sphalerite zinc telluride, biaxially strained by +1.6% in the (001) plane
functional: PBE+D3(BJ)
cell volume per atom: 29 Å³/atom
experimental value: unstrained ZnTe (F-43m): volume = 28.08 Å³/atom (diffraction)